Calculated properties

crystal, symmetry, case, functional, remark, result, experiment
Ac2SiCl2, P-3m1, -, SevenNet-0+D3(BJ) (machine-learned potential), -, C44 28.27 GPa, -
Mg3Pd4Hg2, P-3m1, -, LDA, -, density of states within about 0.2 eV of the Fermi energy 0.356 states/eV per atom, -
Pt2Pd3Cu, P4/mmm, -, r²SCAN, -, volume per atom 14.4 Å^3/atom, -
Cu2MgSnSTe3, Cm, -, HSE06, doubtful: it includes the strain energy of another functional's geometry, formation enthalpy -0.49 eV per atom, -
ZrRu2N, P4/nmm, -, HSE06, doubtful: the cell is unstable against strain in DFT, C44 118.8 GPa; VRH Poisson's ratio 0.286; longitudinal wave speed cL in a polycrystal 6.870 km/s; transverse elastic wave velocity in the polycrystal 3.759 km/s; Debye temperature (elastic) 530.5 K, -
FeNiAl2, P4/mmm, -, optB86b-vdW, -, volume per atom 11.7 Å^3/atom, -
Hf4Pd5In, P4/mmm, -, SevenNet-l3i5 (machine-learned potential), -, bulk modulus K 122 GPa, -
CdCu2I4, I-42m, -, r²SCAN, -, volume per atom 33.2 Å^3/atom, -
Ti7Mn2, C2/m, -1.6% biaxial strain in the (001) plane, PBEsol, -, density of states within about 0.2 eV of the Fermi energy 1.074 states/eV per atom; energy relative to the unstrained structure 6.575 meV atom⁻¹; mean in-plane stress σ∥ (positive = tensile) -4.285 GPa, -
AgAlGeS4, I-4, +1% uniaxial strain along [001], r²SCAN, -, energy at which optical absorption first reaches 10 per micrometre 3.113 eV; optical reflectivity at a wavelength of 589 nm 19.31 %; real part of the complex refractive index at 589 nm 2.568; k (589 nm) 0.000; real part of the complex refractive index at 193 nm 2.267; k (193 nm) 1.483, -
RhCo2Ni, Pmm2, -, rMS-RPBEl, -, net magnetic moment μ 1.28 μB per atom, -
LuGeSi, Cmcm, on the lattice of YGeSi, PBEsol+SOC, -, density of states within about 0.2 eV of the Fermi energy 0.407 states/eV per atom, -
Zr4Ti2VBi, Amm2, -, PBEsol, -, density of states within about 0.2 eV of the Fermi energy 1.293 states/eV per atom; GH 34.23 GPa; modulus of elasticity (Hill average) 92.69 GPa; VRH Poisson's ratio 0.354; longitudinal wave speed cL in a polycrystal 4.480 km/s; transverse elastic wave velocity in the polycrystal 2.129 km/s, -
YIn3N4, Pm-3m, -, LDA, -, calculated band-gap energy 0.00 eV, -
MnNi2, Cm, -, SevenNet-0 (machine-learned potential), -, bulk modulus K 151 GPa, -
V2MoTe6, P-6m2, -, MS-B86bl, -, maximum local spin moment 1.138 μ_B, -
InGaCrAlO6, R3, spins parallel, HSE06, -, net magnetic moment μ 0.30 μB per atom, -
VCuCd2, P4/mmm, -, PET-OMat-S (machine-learned potential), not the ground state; without LO-TO splitting, ω_max(Γ) 216 cm⁻¹, -
Ce2Ru2Al2C, C2/m, -0.5% uniaxial strain along [100], r²SCAN, "doubtful: the run may have ended in a false, metastable or unconverged electronic or spin state", net magnetic moment μ 0.24 μB per atom, -
SnSc2Se2Te2, P1, -, PBEsol, -, formation enthalpy -1.00 eV per atom, -
PdFe2B, Cmcm, -, PET-OMat-S (machine-learned potential), -, volume per atom 10.9 Å^3/atom, -
CO2, Pbcn, -, r2SCAN+rVV10, -, ρ 1.771 g/cm^3; average nearest-neighbor distance 1.161 Å; c-axis lattice parameter 5.653 Å; d_min(C–any atom) 1.161 Å, "CO2 (dry ice, Pa-3): density 1560 kg/m³"
Cs2KYBr6, Fm-3m, +3.6% biaxial strain in the (001) plane, PBEsol, -, energy relative to the unstrained structure 10.21 meV atom⁻¹; mean in-plane stress σ∥ (positive = tensile) 1.100 GPa, -
MgSbTe2Cl, C2/m, -, PBEsol, doubtful, "relative permittivity εr (electronic contribution, averaged over directions) 10.55; direction-averaged n(0) 3.248", -
Cs2HgF6, Fm-3m, -, PET-MAD-S 1.6 (machine-learned potential), -, GH 10.01 GPa; modulus of elasticity (Hill average) 24.89 GPa; C11 27.60 GPa; C12 10.38 GPa; C44 11.08 GPa; VRH Poisson's ratio 0.243, -
tetragonal SrHfO3, -, -, PBEsol, -, volume per atom 13.4 Å^3/atom, -
Ti2Co3Ni2Al3, P4mm, at 8 GPa, PBEsol, -, a 2.795 Å; ρ 6.793 g/cm^3; average nearest-neighbor distance 2.450 Å; minimum first-shell distance around Ni 2.435 Å; volume change -3.919 %, -
W2Ti2S3Te5, P3m1, -, rVV10, -, volume per atom 24.0 Å^3/atom, -
3R-CuCNS, -, +0.8% uniaxial strain along [11-20], PBEsol, -, volume per atom 16.7 Å^3/atom, unstrained CuCNS (Pbca): volume 16.53 Å³/atom (diffraction)
Cd6S2Se3Te, Pm, -0.8% uniaxial strain along [001], r²SCAN, -, volume per atom 28.6 Å^3/atom, -
LuAg7O12, Im-3, -, r²SCAN, -, density of states within about 0.4 eV of the Fermi energy 0.327 states/eV per atom, -
LaLuCl2Br4, C2, -, r2SCAN+D3(BJ), -, volume per atom 35.1 Å^3/atom, -